Simulation summary

At the TASK level, orthorhombic FeAl2V (Cccm, no. 66) shows a net magnetization of 0.64 Bohr magnetons per atom.
According to PBEsol, PuZn2 (P6/mmm) has a lowest optical-branch frequency at the BZ center (negative for an imaginary mode) of 112.5 cm-1.
According to r2SCAN, Ag2SrSnSe4 (I-42m) has a density ρ of 5.659 g/cm^3, a ⟨dNN⟩ of 2.676 angstrom, a lattice constant a of 7.308 angstrom, a cell parameter along the c axis of 8.109 angstrom and a mean Ag-site bond distance (CN = 4) of 2.695 angstrom.
At the r2SCAN level, orthorhombic Hf3B4 (Immm, no. 71) (at 5 GPa) shows an average volume per atom of 11.4 Å3/atom.
At the LDA level, triclinic WSCl4 (P-1, no. 2) shows an average volume per atom of 22.6 Å3/atom. Experiment gives it a volume of 26.27 Å³/atom (diffraction).
According to SOGGA11, tetragonal Rh4CoCr2V (I4/mmm, no. 139) (at 1.5 GPa) has a net magnetization of 0.15 Bohr magnetons per atom.
At the rev-vdW-DF2 level, SnBr2 (P-3m1) shows a G_VRH of 7.47 GPa, an E_Hill of 19.36 GPa, a C11 of 31.92 GPa, a C12 of 10.87 GPa and a C13 of 10.74 GPa.
According to MACE-MPA-0 (machine-learned potential), rhombohedral Cr3Se4 (R-3, no. 148) has a G_VRH of 17.17 GPa, an E_Hill of 40.61 GPa, a C11 of 40.98 GPa, a C12 of 5.60 GPa, a C13 of 14.16 GPa and a C33 of 43.84 GPa.
According to SevenNet-0 (machine-learned potential), monoclinic OsLa2LiO6 (P2_1/c, no. 14) has a heat of formation of -2.50 eV per atom.
According to r2SCAN, ScAlO3 (P21/m) has a G_VRH of 77.86 GPa, an E_Hill of 201.0 GPa, a ν_VRH of 0.291, an isotropic aggregate VP of 8.858 km s⁻¹ and a shear sound speed (polycrystalline) of 4.811 km s⁻¹. In the lab, ScAlO3 (perovskite, Pnma) shows a shear modulus of 140 GPa (isotropic aggregate value), a longitudinal speed of sound of 10.08 km/s (isotropic aggregate value) and a transverse speed of sound of 5.72 km/s (isotropic aggregate value).
According to HSE06+D3(BJ), Hf4Se5S3 (Pm) has a calculated minimum vertical band gap of 1.081 eV.
At the rev-vdW-DF2 level, trigonal Mo2SSeTe2 (P3m1, no. 156) shows a heat of formation of -0.51 eV per atom.